When hexagonal N8NbTa7 [P-6m2, no. 187] is calculated with PET-OMat-S (machine-learned potential), the bulk modulus is 348 GPa. We ran DFT-PBEsol on NaIn2I3 [Immm] and found that its bulk modulus is 18 GPa. We ran PET-MAD-S 1.6 (machine-learned potential) on trigonal Cu2Ga2MgSr [P-3m1, no. 164] and found that its bulk modulus is 63 GPa. When WCrFeAl [F-43m] is calculated with DFT-PBEsol, the bulk modulus is 244 GPa. We ran PET-MAD-S 1.6 (machine-learned potential) on La2Au2Ga [P4/mbm] and found that its bulk modulus is 68 GPa. We ran EAM (force field) on Pt4NiCo5 [Cmmm] and found that its bulk modulus is 214 GPa. When Cs2AlH3F2 [Amm2] is calculated with DFT-PBEsol, the bulk modulus is 22 GPa. We ran DFT-PBEsol on AlB2-type B2W and found that its bulk modulus is 341 GPa. Measurements on B2W (P63/mmc) find a bulk modulus of 349 GPa (powder, ultrasonic). When tetragonal Ga3In [I4/mmm, no. 139] is calculated with DFT-PBEsol, the bulk modulus is 55 GPa. When monoclinic CrGaSe3 [P21/m, no. 11] is calculated with rVV10, the bulk modulus is 30 GPa. When rhombohedral BiKSSe [R3m, no. 160] is calculated with DFT-PBEsol, the bulk modulus is 38 GPa. We ran PET-OMAD-S (machine-learned potential) on monoclinic As2Bi3La6Sb [C2, no. 5] and found that its bulk modulus is 52 GPa.